First-principles data

Task: estimate the EAM (force field) result for a (111) slab of cubic CuCo3 (Pm-3m, cubic) (4.1 Å thick film).
Answer: surface energy γ 1.85 J/m^2

Task: estimate the GGA-PBE result for Sb substituting for Si (next to 1 Si and 3 Sn) in SnGe5Si2 (R3m) (12.5% Sb).
Answer: mean density of states in a window of roughly ±0.4 eV centred on EF 0.116 states/eV per atom

Task: estimate the r²SCAN result for hexagonal RhLiB2 (P-6m2, hexagonal).
Answer: lattice parameter a 3.730 Å and c 3.218 Å

Task: estimate the GGA-PBE result for a (100) slab of tetragonal AlGa4P5 (I-4, tetragonal) (4.4 Å thick film).
Answer: surface energy γ 1.21 J/m^2

Task: estimate the r²SCAN result for the (11-20) surface of KNO3 (R3m) (11.0 Å film).
Answer: E_vac − E_CBM 2.91 eV

Q: What does GGA-PBEsol give for PbCd2Sn2S5 (I4/mmm)?
A: The mean density of states in a window of roughly ±0.4 eV centred on EF is 0.064 states/eV per atom.

Q: What does GGA-PBEsol give for tetragonal V4SrNa2O12 (P4/nbm, tetragonal)?
A: The lattice parameter a is 10.55 Å, the c is 4.993 Å, the density is 3.161 g/cm³, the mean distance to the closest neighbouring atom is 1.810 Å and the mean bond length at the Sr site for 8-fold coordination is 2.554 Å.
As measured, V4SrNa2O12 (P4/nbm) has a = 10.634, c = 4.962 Å (diffraction).

Task: estimate the vdW-DF-C09 result for MoGeSi (I4mm).
Answer: mean density of states in a window of roughly ±0.2 eV centred on EF 0.125 states/eV per atom

Q: What does GGA-PBE give for Zn on the Ga site in orthorhombic GaInPAs (Pmm2, orthorhombic) (biaxial ε∥ = -1% on (100) ≡ {100}_tet, doping level 1/8)?
A: The lattice parameter a is 4.097 Å, the unit cell dimension b is 4.129 Å, the c is 5.821 Å, the average distance from the dopant site to its 4 nearest neighbors is 2.442 Å and the relative change in volume per atom is -0.149 %.

Q: What does r²SCAN give for As substituting for O (site 1 of 9) in rhombohedral Ca3SiO5 (R3m) (1 in 15)?
A: The theoretical largest eigenvalue gap in the neighborhood of the Fermi level is 3.183 eV and the theoretical gap between the highest occupied and lowest unoccupied levels is 0.000 eV.

Q: What does GGA-PBEsol give for the (010) surface of B4N3P (Cm) (6.8 Å film)?
A: The valence band maximum below the vacuum level is 5.63 eV.

Q: What does CHGNet 0.3.0 (machine-learned potential) give for the (100) surface of FeAsS (P21/c) (15.6 Å film)?
A: The surface energy γ is 0.70 J/m^2.

Q: What does PBE0@PBE give for a (11-20) slab of trigonal Ga3PAs2 (P3m1, trigonal) (3.9 Å thick film)?
A: The E_vac − E_CBM is 3.03 eV.

Task: estimate the r2SCAN+D3(BJ) result for a nanosheet of monoclinic HfSSe (Cm, monoclinic) (1 layer thick).
Answer: theoretical minimum vertical band gap 1.173 eV

Q: What does GGA-PBE give for Ge substituting for In in HgInGaTe4 (I-4) (1 in 5) (remark: doubtful)?
A: The energy of substitution is 1.08 eV.

Q: What does r²SCAN give for a (100) slab of tetragonal ZrO2 (3.6 Å thick film)?
A: The E_vac − E_CBM is 2.45 eV.
When ZrO2 (phase not stated) is measured, the electron affinity is 2.07 eV.

Task: estimate the HSEsol result for a (100) slab of tetragonal InSc2YN4 (I4/mmm, tetragonal) (11.6 Å thick film).
Answer: theoretical minimum vertical band gap 2.027 eV

Q: What does GGA-PBE give for a nanosheet of Ta2PdTeS2Se3 (remark: doubtful)?
A: The work function is 4.95 eV.

Task: estimate the PBE+D3(BJ) result for a sheet of TaAsBr (R3m) (1 layer).
Answer: mean distance to the closest neighbouring atom 2.612 Å, thickness d from the bottommost to the topmost atom 3.463 Å and lattice parameter a 3.454 Å

Q: What does PET-OMat-S+D3(BJ) (machine-learned potential) give for Sn2S3Se (Pmc21)?
A: The formation energy per atom is -0.50 eV per atom.

Q: What does HSE06@PBE give for a (010) slab of monoclinic HfLi2O3 (C2/c, monoclinic) (8.9 Å thick film)?
A: The theoretical minimum vertical band gap is 4.827 eV.

Task: estimate the r²SCAN result for a (11-20) slab of trigonal AlGaSb2 (P3m1, trigonal) (11.0 Å thick film).
Answer: theoretical energy band gap 1.16 eV

Q: What does BLYP give for a (001) slab of orthorhombic Sc2YN3 (Cmcm, orthorhombic) (11.7 Å thick film)?
A: The E_vac − E_CBM is 2.80 eV.

Task: estimate the revPBE result for Re substituting for Mo in HfMo2 (Fd-3m) (1 in 16) (remark: doubtful: it includes the strain energy of another functional's geometry).
Answer: energy of substitution -0.50 eV